Y3ZnC3 (Pmma)
functional: r2SCAN+D4
E_form: -0.45 eV/atom

C5N4 (R3c, rhombohedral)
functional: DD-RSH-CAM
theoretical Eg^dir − Eg (DD-RSH-CAM): 0.05 eV

V5TaC3 (C2/m, monoclinic), (10-1) facet
functional: r²SCAN
work function φ: 3.52 eV

IrAgS2 (P21/m, monoclinic)
functional: r²SCAN
incompressibility: 109 GPa

C6H8N4S (P21/c), (10-2) surface
functional: r2SCAN+rVV10
ionisation energy: 4.82 eV

CuCaF4 (I4/mcm, tetragonal)
functional: r²SCAN
elongation of the crystal's equilibrium form: 1.06
degree of flatness of the equilibrium particle shape: 1
fractional area of the dominant set of symmetry-equivalent faces on the Wulff polyhedron: 41 %
average surface energy of the equilibrium crystal shape: 0.67 J/m^2
formation energy at a particle size of 5 nm: -2.994 eV/atom
particle sphericity from the Wulff construction: 0.94

Al6Ta18C13 (P-62m, hexagonal), non-spin-polarized
functional: r²SCAN
density: 12.35 g/cm3
cohesive energy Ec: 7.73 eV/atom
density of states at the Fermi level: 0.33 per eV per atom

Fe3InSn2 (P6/mmm)
functional: r²SCAN
incompressibility: 98 GPa

PtBiTe (P213, cubic), (100) facet
functional: BEEF-vdW, on RPBE's structures
energy of adsorption Ead of hydrogen at the BEEF-vdW level: -0.11 eV
energy of adsorption Ead of sulfur at the BEEF-vdW level: -0.03 eV
ΔE_H* − ΔE_S* from BEEF-vdW: -0.08 eV

Au2U (P6/mmm, hexagonal)
functional: r²SCAN
mean atomic volume: 20.9 Å³/atom
measured: volume = 20.31 Å³/atom (diffraction)

bismuth oxyselenide (I4/mmm, tetragonal)
functional: the study of doping limits (r2SCAN, against HSE06's band edges)
p-type dopability limit above the valence band edge: 0.20 eV
n-type doping limit below the conduction band minimum: -0.46 eV

Ca3Bi2O (Pbam)
functional: r2SCAN+rVV10
net magnetization: 0.00 μB/atom